DFT results

NaIr2B2 in I4/mmm, (001) surface, another cut | DFT-r2SCAN | surface formation energy: 0.66 J/m²
CdPdTe (100) in #216 | DFT-PBE | work function φ: 4.59 eV
P2Ra2Zn in #72 | an estimate of the branch point (r2SCAN+rVV10) | branch-point energy relative to the valence band maximum: 0.41 eV
Si: silicon with 3 O added and 1 Si removed, structure 23282b | PBEsol | E_rel (start = 0): 0.69 eV
H4O4P2Sr in #15 | r2SCAN+rVV10 | mean atomic volume: 12.0 Å3/atom; vs experiment: volume 12.49 Å³/atom (293 K, diffraction)
BHTi in #166 | PBEsol, with faces that a learned potential relaxed and DFT didn't | formation energy of a 5 nm nanoparticle from MLIP-relaxed slabs (no DFT relaxation): -0.705 eV/atom
O3PoZn in #99 | r2SCAN+D4 | E_f: -1.22 eV/atom
Au3BaSi3Th2 in #187 | DFT-PBE | magnetic moment: 0.00 μ_B/atom
AlF6Tl in #148 | optB86b-vdW | magnetic moment: 0.00 μ_B/atom
BiCl6Tl in #5 | DD-RSH-CAM with spin-orbit coupling | calculated band-gap energy: 3.98 eV
HfO3Pb in #33 | DFT-r2SCAN | mass per unit volume: 10.21 g/cm3 | E_hull (compound itself excluded from the hull): 25 meV/atom | cohesive energy: 6.30 eV/atom
Al5SnZr2 in #123 | DFT-r2SCAN | E_f: -0.44 eV/atom